- (11$\bar{2}$0)-oriented hexagonal BiCuSr surface (space group P6$_{3}$/mmc, No. 194), 6.9 Å thick film: DFT (LDA) (remark: doubtful: it includes the strain energy of another functional's geometry) surface energy 0.9 J/m²
- La2Te3MoO12 (space group Pnma): hybrid DFT (HSE06) lattice constant a 7.412 Å, lattice constant b 11.70 Å, lattice constant c 13.67 Å [observed: a = 7.315, b = 11.711, c = 13.602 Å (293 K, diffraction, on the paper's own axes)]
- monoclinic AlScY$_{2}$N$_{4}$ (space group C2/m, No. 12), Hf substituting for Y, 1 in every 8 substituted: DFT (r2SCAN) computed widest gap near the Fermi level 0.752 eV, computed gap between filled and empty levels 0.000 eV
- Ru2CoNi2Al5 (space group P4mm): DFT (r2SCAN) density of states within about 0.2 eV of the Fermi level 0.359 states/eV per atom
- orthorhombic Hg$_{2}$BeS$_{3}$ (space group Cmc2$_{1}$, No. 36): DFT (PBEsol) bulk modulus 71 GPa
- chalcopyrite CuInS2 (space group I-42d), Fe substituting for In, 1 in 8: r²SCAN+rVV10 substitution energy 0.7 eV
- SrSeO4 (space group P21/c), (001) surface, 3.5 Å film: DFT (r2SCAN) electron affinity 2.6 eV
- monoclinic Al$_{3}$GaInP$_{5}$ (space group Cm, No. 8), neutral Ga-on-Al antisite (site 1 of 3), 30-atom host supercell: GW (G0W0 from PBEsol) computed widest gap near the Fermi level 1.631 eV, computed gap between filled and empty levels 1.631 eV
- Sr2Ir4AlGe3 (space group P-4m2), neutral Ir vacancy (site 1 of 3), 30-atom cell, from the pure elements: DFT (r2SCAN) formation energy 1.6 eV
- tetragonal ZnNiFe$_{2}$N (space group P4/mmm, No. 123): r²SCAN+rVV10 formation energy -0.1 eV per atom
- ScZrTaO6 (space group P42nm), (100) surface, 4.8 Å film: HISS+SOC computed band gap 6.3 eV
- monoclinic HgCu$_{2}$GeS$_{3}$Te (space group Cm, No. 8): DFT (PBEsol) volume 21 Å³ per atom
- (100)-oriented high-pressure uranic oxide surface, 13.0 Å thick film: hybrid DFT (HSE06) surface energy 0.6 J/m²
- LiCaCoH6 (space group F-43m), (110) surface, 7.1 Å film: LAK electron affinity 2.6 eV
- monoclinic Nb$_{2}$ZrTe$_{6}$ (space group C2/m, No. 12): HSE06+D3(BJ) computed band gap 0.0 eV
- Sc2Rh4ZnSn (space group R-3m), Li substituting for Zn, 1 in 4: N12 density of states within about 0.4 eV of the Fermi level 0.260 states/eV per atom
- trigonal Al$_{5}$InP$_{4}$Sb$_{2}$ (space group P3m1, No. 156), Sn substituting for Al (site 1 of 5), 1 in every 15 substituted: PET-OMat-S (machine-learned potential) substitution energy 1.6 eV
- tetragonal NiPt$_{2}$Co$_{2}$Fe$_{5}$ (space group P4mm, No. 99): DFT (r2SCAN) density of states within about 0.2 eV of the Fermi level 0.641 states/eV per atom, spin polarisation near the Fermi level -59.52 %, largest spin moment on one atom 3.331 μB
- tetragonal AuAgYMg (space group I4/mmm, No. 139): OFR2 formation energy -0.5 eV per atom
- SrCoSi (space group P4/nmm), (100) surface, 7.7 Å film: DFT (PBEsol) density of states within about 0.2 eV of the Fermi level 0.774 states/eV per atom
- (001)-oriented orthorhombic InZn$_{5}$Zr$_{6}$ surface (space group Immm, No. 71), 6.5 Å thick film: DFT (PBEsol) surface energy 1.8 J/m²
- monoclinic PbRb$_{2}$Ge$_{2}$Se$_{4}$ (space group C2/m, No. 12): DFT (r2SCAN) formation energy -0.8 eV per atom
- rhombohedral BiTlLiCs (space group R3m, No. 160): DFT (PBEsol) formation energy -0.4 eV per atom
- tetragonal Ge$_{13}$C (space group I$\bar{4}$m2, No. 119), neutral vacant Ge site (site 5 of 7), 28-atom host supercell: DFT (r2SCAN) density of states within about 0.4 eV of the Fermi level 0.186 states/eV per atom
- La2Ir3RhGe4 (space group P-4m2): DFT (r2SCAN) lattice constant a 4.299 Å, lattice constant c 10.12 Å
- monoclinic RbInSe$_{2}$ (rubidium indium selenide) (space group C2/m, No. 12): SevenNet-l3i5 (machine-learned potential) volume 30 Å³ per atom [observed: RbInSe2 (C2/c): volume 32.77 Å³/atom (diffraction)]
- ZnN6 (space group C2), Mo substituting for Zn, 12.5% Mo: DFT (r2SCAN) lattice constant a 11.23 Å, lattice constant b 5.351 Å, lattice constant c 7.196 Å, change in volume per atom 0.196 %
- K2TeSe3 (space group P21/c), (001) surface, 6.3 Å film: hybrid DFT (HSE06) computed smallest direct gap 2.921 eV
- AgNbZr$_{2}$, (110) film, t ≈ 7 Å, outermost Ag atoms replaced with Cd: HSE12s computed band gap 0.0 eV
- NaO (space group P63/mmc): hybrid DFT (HSE06) computed band gap 3.9 eV
- hexagonal Bi$_{3}$Ga$_{3}$Y$_{10}$ (space group P$\bar{6}$2m, No. 189): hybrid DFT (HSE06) density of states within about 0.4 eV of the Fermi level 0.482 states/eV per atom
- Ge4C (space group R-3m), (11-20) surface, 5.6 Å film: hybrid DFT (HSE06) computed band gap 0.0 eV